1. tetragonal AcRu₂Si₂ (I4/mmm): PBE heat of formation -0.82 eV atom⁻¹
2. SrSbF5 (Pbcm): r²SCAN high-frequency dielectric constant ε∞ (r2SCAN) 2.53
3. monoclinic FHfN (P2₁/c): r²SCAN V/N 12.4 Å³ per atom
4. GaN doped with cadmium: VASP (HSE06 on PBE+U geometries) radiative electron trapping coefficient 0.534 10⁻¹³ cm³/s
5. rhombohedral CoLaO₆Ra₃ (R3̄c): r²SCAN net magnetic moment μ 0.00 Bohr magnetons per atom
6. Tb5Ni2Tl (I4/mcm), interstitial H: r²SCAN interstitial hydrogen binding energy 1.19 eV, change in cell volume induced by one extra hydrogen atom 0.9 Å^3
7. orthorhombic AuRhZn₂ (Pmmm): r²SCAN net magnetic moment μ 0.00 Bohr magnetons per atom
8. rhombohedral NaS₂Sc (R3̄m): r²SCAN heat of formation -2.02 eV atom⁻¹
9. (0 0 1) tetragonal B₄Ir₄LiRb surface (P4/mmm): PBE work function Φ 1.54 eV
10. CsSb4O6Cl (P6/mmm): vdW-DF3-opt2 net magnetic moment μ 0.00 Bohr magnetons per atom
11. SiO2: α-quartz with 2 C, 1 N and 1 H added, and 2 Si removed, structure b6b00a: our DFT code (PBEsol) energy referenced to the starting point -0.54 eV
12. monoclinic B₂Ba₂CaO₆ (C2/m): PBE V/N 14.8 Å³ per atom; vs experiment: volume = 13.76 Å³/atom (diffraction)